NaLiCeS3 (P2_1/m) by HSE06 -> calculated band gap 2.09 eV
AcPSe (I4mm) by HSE06 -> calculated band gap 0.62 eV
CaMg5Cl12 (C2/m) by HSE06 -> calculated band gap 6.84 eV
K4Co(PO4)2 (C2/m) by HSE06 -> calculated band gap 4.62 eV
Cs3CePm3S8 (R-3m) by r²SCAN+rVV10 (remark: 4f levels left out) -> calculated band gap 1.41 eV
BaPaPO2 (P4mm) by HSE06 -> calculated band gap 1.99 eV
FeNi2Ir (I-4m2) by r2SCAN -> calculated band gap 0.00 eV
filled skutterudite SrCo4Sb12 by r2SCAN -> calculated band gap 0.00 eV
CeRhAs (Pnma) by HSE06 -> calculated band gap 0.00 eV
Li3Ce2YSe6 (C2/m) by HSE06 -> calculated band gap 2.49 eV
SnVO(PO4) (P-1) by HSE06 -> calculated band gap 2.27 eV
Zr2CuSi2 (C2/m) by r2SCAN -> calculated band gap 0.00 eV
C16H14BN6Tl (P2_1) by HSE06 -> calculated band gap 4.00 eV
Rb2MnSc2Se6 (C2/m) by HSE06 -> calculated band gap 0.56 eV
Sc2SeO6 (P321) by HSE06 -> calculated band gap 4.24 eV
BaSrSi (F-43m) by HSE06 -> calculated band gap 0.58 eV
Rb5HCl4 (Immm) by HSE06 -> calculated band gap 4.44 eV
NiO (Fm-3m) by HSE06 -> calculated band gap 4.47 eV; vs experiment: band gap = 3.8 eV (rocksalt, reflectance)
La2Rh5Cu2Sb (P4/mbm) by r2SCAN -> calculated band gap 0.00 eV
RbCrVI6 (P312) by HSE06 -> calculated band gap 1.61 eV
Li2Sr2PuN4 (C2/m) by r2SCAN -> calculated band gap 0.38 eV
Ag5Zn4In (P4/mmm) by r2SCAN -> calculated band gap 0.00 eV
Rb2HgTiS4 (Fddd) by HSE06 -> calculated band gap 3.04 eV
Cr2Ti5O13 (P-1) by HSE06 -> calculated band gap 2.81 eV